Calculated properties

At the HSE06 level, cubic BAs in F-43m (+3% uniaxial strain along [001]) shows a density of 5.142 g/cm³, a mean distance to the nearest neighbour of 2.080 Å, a shortest distance from As to its first shell of neighbours of 2.080 Å, a longest distance from As to its first shell of neighbours of 2.080 Å and a mean transverse strain of -0.520 %. Experiment gives unstrained BAs (F-43m) a density of 5.22 g/cm³.
At the PBEsol level, CuSb2 in Pnnm shows a lowest optical phonon at the zone centre (negative if imaginary) of 58.70 cm⁻¹.
At the PBEsol level, AuAg3Li4S4 in C2/m, no. 12 shows a bulk modulus of 43 GPa.
At the HSEsol level, Hg3Cd2S3Se2 in Imm2, no. 44 shows a calculated band gap of 0.7 eV.
According to PBEsol, zinc-blende ZnS has a calculated smallest direct gap of 2.093 eV. As measured, ZnS (F-43m) has a band gap of 3.8 eV (zincblende, direct).
At the r2SCAN level, Mg6ZrS8 in Fm-3m (remark: without LO-TO splitting) shows a highest zone-center phonon frequency of 362 cm-1.
According to PBEsol, LuKO2 in R3m, no. 160 has an elastic constant C33 of 173.6 GPa, an elastic constant C44 of 16.10 GPa and a Poisson's ratio (Hill average) of 0.295.
At the OFR2 level, Ti3AlC in Pm-3m shows a formation energy of -0.7 eV/atom.
According to rVV10, Sn3Se4Te2 in P3m1, no. 156 (external pressure of 2 GPa) (remark: doubtful: it relaxed to a cell whose proportions differ from the given one's by over 8%) has a density of states within about 0.2 eV of the Fermi level of 0.483 states/eV per atom.
According to HSE12s, GaGd3O in Pm-3m, no. 221 (uniaxial ε_[001] = -3.6%, ε_⊥ = 0) (remark: not the ground state) has a calculated band gap of 0.0 eV.
According to r2SCAN+SOC, PbGe5SiC in Pmm2, no. 25 (remark: doubtful: it includes the strain energy of another functional's geometry) has a formation energy of 0.4 eV/atom.
At the optB88-vdW level, PtPd2Rh3O6 in C2/m, no. 12 shows a density of states within about 0.4 eV of the Fermi level of 0.258 states/eV per atom.
According to PET-MAD-S 1.6 (machine-learned potential), ZnRu3V2 in P4/mmm, no. 123 has a bulk modulus of 192 GPa.
At the rVV10 level, TaFeTe3 in P21/m, no. 11 shows a density of states within about 0.4 eV of the Fermi level of 0.598 states/eV per atom, a spin polarisation near the Fermi level of -5.77 % and a largest spin moment on one atom of 2.144 μB.
At the rVV10 level, B2 PdMn in Pm-3m, no. 221 ([110]–[001] shear strain: +5.4%) (remark: not the ground state) shows a net magnetic moment of 2.2 μB/atom.
At the optB88-vdW level, AlZnRhIr in F-43m, no. 216 (-2.4% biaxial strain in (110), no Poisson relaxation) shows a calculated band gap of 0.0 eV.
At the PBEsol level, BiHg2Ba4AsSb2 in Pm, no. 6 shows a volume of 35 Å³/atom.
At the PBEsol level, Zn2Pt3Mo in P4/mmm, no. 123 shows a lowest optical phonon at the zone centre (negative if imaginary) of 54.59 cm⁻¹.
According to PBEsol, TiPtSi in F-43m has a bulk modulus of 180 GPa.
According to PBEsol, ordered AlP0.75As0.25 in Pmm2, no. 25 has a formation energy of -0.5 eV/atom.
At the PBEsol level, L21 InAg2Y shows a volume of 20 Å³/atom. Experiment gives it a volume of 20.66 Å³/atom (diffraction).
According to r2SCAN, α-Sr2VO4 in I4/mmm (+3% biaxial strain in the (001) plane) (remark: doubtful; without LO-TO splitting) has a highest zone-center phonon frequency of 503 cm-1. Experiment gives unstrained Sr2VO4 (I4/mmm) a highest zone-centre phonon of 605 cm⁻¹ (polycrystal, 280 K, Lorentz fit to infrared reflectivity).
According to r2SCAN, GaAlCu2Se4 in I-4, no. 82 has a lowest optical phonon at the zone centre (negative if imaginary) of 65.10 cm⁻¹.
According to PET-OMAD-S (machine-learned potential), Al2In3N3P2 in Cm, no. 8 has a bulk modulus of 109 GPa.